## Fe2 Sn1 [P3̄m1], spin-polarized, FM
GGA-PBEsol results
volume: 13.7 Å³/atom
measured: Fe2 Sn1 (P63/mmc): volume = 13.45 Å³/atom (diffraction)

## Al1 Ir1 Mg1 Ti1 [F4̄3m]
HSE results
bulk modulus: 167 GPa

## Fe4 Ga1 Ge1 Ni2 [P4̄m2]
GGA-PBEsol results
volume: 11.4 Å³/atom

## Fr4CaP2 [R-3m]
r²SCAN+SOC results
density of states within about 0.2 eV of the Fermi level: 0.682 states/eV per atom

## ordered VMn₂Ge₀.₅Si₀.₅ [P4/mmm]
GGA-PBEsol results
bulk modulus: 254 GPa

## C18H10Cl2O2Se2 [P-1]
HSE06+D3 results
theoretical smallest direct gap: 1.933 eV

## C4H10N2O4 [Pccn], -1% biaxial strain in the (010) plane
HSE06+D3(BJ) results
remark: doubtful
hole mass (harmonic mean over directions): 3.185 m_e

## K2 O6 Po1 Ti1 [Fm3̄m]
HSE results
volume: 12.7 Å³/atom

## ordered Ag₂CdSi₀.₅Ge₀.₅S₄ [Pm], -2% equibiaxial strain in (001)
SevenNet-0 (machine-learned potential) results
volume: 23.0 Å³/atom

## Ni7 Pd2 [P6̄2m]
r²SCAN results
remark: doubtful: the result may have an error that comes from the set-up or the analysis
lowest optical phonon at the zone centre (negative if imaginary): -473.0 cm⁻¹

## Ca1 Cu1 Ru1 Si2 [I4̄m2], -1% equibiaxial strain in (001)
optB88-vdW results
density of states within about 0.2 eV of the Fermi level: 0.548 states/eV per atom

## Al5 Co2 Ni2 Ru1 [P4mm]
DFT-LDA results
remark: doubtful: it includes the strain energy of another functional's geometry
formation energy: -0.66 eV/atom

## ordered Sn₀.₅Ge₀.₅P [I4̄2d]
SevenNet-l3i5 (machine-learned potential) results
remark: doubtful: it relaxed to a cell whose proportions differ from the given one's by over 8%
volume: 24.6 Å³/atom

## Ag2 Mo1 Te4 [I4̄2m]
evGW0@r²SCAN results
theoretical smallest direct gap: 1.098 eV

## O6 Pb2 Sn1 Zr1 [Pmm2]
WC results
remark: doubtful
hole mass (harmonic mean over directions): 1.754 m_e

## Al4 As1 Bi6 In3 [R3m]
PET-OMAD-S (machine-learned potential) results
volume: 33.0 Å³/atom

## C3 Hf5 Ta1 V1 [P3m1]
HSE results
net magnetic moment: 0.18 μB/atom

## β-tellurium trioxide, -1.6% strain applied along the [0001] axis
HSE results
mean transverse strain: 0.727 %

## Bi1 Co2 O8 Sb1 [Immm]
GGA-PBEsol results
lowest optical phonon at the zone centre (negative if imaginary): -95.07 cm⁻¹

## Ag5 Ni4 [I4/mmm]
PET-OMat-S (machine-learned potential) results
lowest optical phonon at the zone centre (negative if imaginary): 46.15 cm⁻¹

## Al3 Co1 Nb2 [R3̄m]
MACE-MPA-0 (machine-learned potential) results
volume: 15.1 Å³/atom

## Al1 Na1 Se4 Zn2 [I4̄2m]
GGA-PBEsol results
lowest optical phonon at the zone centre (negative if imaginary): 52.06 cm⁻¹

## LiCN (lithium cyanide) [Pnma]
r²SCAN0 results
theoretical smallest direct gap: 8.453 eV

## Al1 Mn3 Te6 [Pm]
v2-sregTM results
net magnetic moment: 0.99 μB/atom

## Al1 Na1 Se4 Si1 [I4̄]
rSCAN results
remark: doubtful
mean electron effective mass: 1.51 m_e

## Al4 Mo1 Pt2 [R3̄m]
HSE results
density of states within about 0.4 eV of the Fermi level: 0.497 states/eV per atom

## ordered Cd₀.₂₅Hg₀.₂₅Zn₀.₅S [Aem2]
PET-OMAD-S (machine-learned potential) results
formation energy: -0.61 eV/atom

## Na2 Se5 [C2/m]
r²SCAN results
onset of strong absorption (10 per μm): 1.528 eV
reflectance at 589 nm: 44.31 %
refractive index at 589 nm: 4.223
extinction coefficient at 589 nm: 1.748
refractive index at 193 nm: 1.637
extinction coefficient at 193 nm: 1.129

## C12H16NiO2S8 [P-1]
HSE06+D3(BJ) results
volume: 12.0 Å³/atom
measured: volume = 12.35 Å³/atom (150 K, diffraction)

## Cd1 N2 Si1 [I4̄2d], +1.2% equibiaxial strain in (001)
HLE17 results
theoretical band gap: 2.23 eV

## ordered Ta₀.₅Nb₀.₅Co₂ [P3̄m1], P3̄m1 configuration, 62% heteroatomic pairs
MACE-MPA-0 (machine-learned potential) results
formation energy: -0.19 eV/atom

## Co3 Mo1 Ru1 Ti1 [R3m]
PET-OMat-S (machine-learned potential) results
volume: 12.9 Å³/atom